optB88-vdW predicts that intermetallic CuAg<sub>2</sub>Al in I4/mmm (constrained to the CuAg<sub>2</sub>In lattice) (remark: without LO-TO splitting) has a highest optical phonon frequency at Γ of 158 cm^-1.

HSE03 gives intermetallic Fe<sub>3</sub>GaAl<sub>2</sub> in P4/mmm (remark: doubtful: it relaxed to a cell whose proportions differ from the given one's by over 8%; without LO-TO splitting) a highest optical phonon frequency at Γ of 325 cm^-1.

HSE06 predicts that magnesium zirconium phosphide (MgZr<sub>3</sub>P) in Pm-3m (remark: without LO-TO splitting) has a highest optical phonon frequency at Γ of 516 cm^-1.

r2SCAN predicts that Ba<sub>2</sub>NF in R-3m (remark: without LO-TO splitting) has a highest optical phonon frequency at Γ of 391 cm^-1.

PBEsol predicts that Li<sub>2</sub>Na<sub>2</sub>Cs<sub>4</sub>TeSe<sub>3</sub> in Fmm2 (at p = 6 GPa) (remark: without LO-TO splitting) has a highest optical phonon frequency at Γ of 355 cm^-1.

SevenNet-0 (machine-learned potential) gives intermetallic RbCsAuBi in Ama2 (remark: without LO-TO splitting) a highest optical phonon frequency at Γ of 162 cm^-1.

r2SCAN gives Sn<sub>3</sub>Ge<sub>8</sub>Si in P3m1 (+4.5% shear deformation between [11-20] and [0001]) (remark: without LO-TO splitting) a highest optical phonon frequency at Γ of 370 cm^-1.

PET-OMAD-S (machine-learned potential) predicts that titanium gallium antimonide (Ti<sub>2</sub>GaSb<sub>3</sub>) in P-4m2 (remark: without LO-TO splitting) has a highest optical phonon frequency at Γ of 259 cm^-1.

r2SCAN predicts that SrPdTe in I41md (remark: without LO-TO splitting) has a highest optical phonon frequency at Γ of 169 cm^-1.

r2SCAN gives intermetallic TaFeNiAl in F-43m (constrained to the TaFeIrAl lattice) (remark: without LO-TO splitting) a highest optical phonon frequency at Γ of 280 cm^-1.

r2SCAN+D3(BJ) predicts that zirconium titanium tin sulfide (ZrTiSnS<sub>6</sub>) in P3m1 ([11-20] axis strained uniaxially by -1%) (remark: without LO-TO splitting) has a highest optical phonon frequency at Γ of 378 cm^-1.

PET-OMat-S (machine-learned potential) predicts that bismuth oxide (Bi<sub>2</sub>O<sub>3</sub>) in R-3c (remark: without LO-TO splitting) has a highest optical phonon frequency at Γ of 498 cm^-1.

AM05 gives cesium sodium copper oxide (CsNa<sub>2</sub>CuO<sub>2</sub>) in I4/mmm (remark: without LO-TO splitting) a highest optical phonon frequency at Γ of 598 cm^-1.

r2SCAN gives magnesium zinc cadmium telluride (MgZnCd<sub>2</sub>Te<sub>4</sub>) in Cm (biaxial ε<sub>∥</sub> = -3%, (010) plane) (remark: without LO-TO splitting) a highest optical phonon frequency at Γ of 269 cm^-1.

HSE06 predicts that copper aluminum selenide (CuAlSe<sub>2</sub>) in P4<sub>2</sub>/m (biaxial ε<sub>∥</sub> = +2.25%, (001) plane) (remark: without LO-TO splitting) has a highest optical phonon frequency at Γ of 441 cm^-1.

When unstrained BaO2 (I4/mmm) is measured, the highest zone-centre phonon is 843 cm⁻¹ (powder, Raman). PBEsol predicts that CaC2-type BaO<sub>2</sub> ([001] axis strained uniaxially by +1.5%) (remark: without LO-TO splitting) has a highest optical phonon frequency at Γ of 908 cm^-1.

SG4 predicts that intermetallic Zr<sub>2</sub>Cd in I4/mmm (remark: without LO-TO splitting) has a highest optical phonon frequency at Γ of 181 cm^-1.

LDA gives CaZn2SnSi in I-4m2 (remark: without LO-TO splitting) a highest optical phonon frequency at Γ of 267 cm^-1.

HSE06 gives intermetallic PdIn<sub>2</sub> in R-3m (remark: without LO-TO splitting) a highest optical phonon frequency at Γ of 155 cm^-1.

r2SCAN gives ordered Rb<sub>1.25</sub>Na<sub>0.75</sub>S in Pm (remark: without LO-TO splitting) a highest optical phonon frequency at Γ of 226 cm^-1.

HSE06 gives intermetallic YRuCu in Imma (remark: without LO-TO splitting) a highest optical phonon frequency at Γ of 252 cm^-1.

r2SCAN predicts that MoS3 in Imma (+2% biaxial strain in the (001) plane) (remark: without LO-TO splitting) has a highest optical phonon frequency at Γ of 449 cm^-1.

optPBE-vdW predicts that rhenium gallium carbide (Re<sub>2</sub>GaC) in R3m (remark: without LO-TO splitting) has a highest optical phonon frequency at Γ of 649 cm^-1.

CHGNet 0.3.0 (machine-learned potential) predicts that KCsH<sub>2</sub>I<sub>4</sub> in I422 (at p = 1.5 GPa) (remark: without LO-TO splitting) has a highest optical phonon frequency at Γ of 320 cm^-1.

MACE-MPA-0 (machine-learned potential) gives CsRbK2Cd4As4 in C2/m (+2.4% uniaxial strain along [001]) (remark: without LO-TO splitting) a highest optical phonon frequency at Γ of 184 cm^-1.

HSE06 predicts that intermetallic Ti<sub>2</sub>ZnSn in P4/mmm (remark: without LO-TO splitting) has a highest optical phonon frequency at Γ of 293 cm^-1.

PET-OMat-S (machine-learned potential) gives InMn<sub>2</sub>SbO<sub>6</sub> in R3 (remark: not the ground state; without LO-TO splitting) a highest optical phonon frequency at Γ of 637 cm^-1.

PBEsol predicts that Sc2InAlN4 in Pm (remark: without LO-TO splitting) has a highest optical phonon frequency at Γ of 667 cm^-1.

MACE-MPA-0 (machine-learned potential) gives calcium silver phosphide (CaAgP) in P6<sub>3</sub>/mmc (remark: without LO-TO splitting) a highest optical phonon frequency at Γ of 244 cm^-1.

PET-OMat-S (machine-learned potential) gives In<sub>3</sub>BP<sub>3</sub>Sb in Amm2 (remark: without LO-TO splitting) a highest optical phonon frequency at Γ of 590 cm^-1.

r2SCAN gives MoVSi<sub>3</sub>Ge in Cm (biaxial ε<sub>∥</sub> = +4.5%, (100) plane) (remark: without LO-TO splitting) a highest optical phonon frequency at Γ of 399 cm^-1.

r2SCAN+rVV10 gives titanium tin platinum sulfide (Ti<sub>2</sub>SnPtS<sub>8</sub>) in P3m1 (remark: without LO-TO splitting) a highest optical phonon frequency at Γ of 387 cm^-1.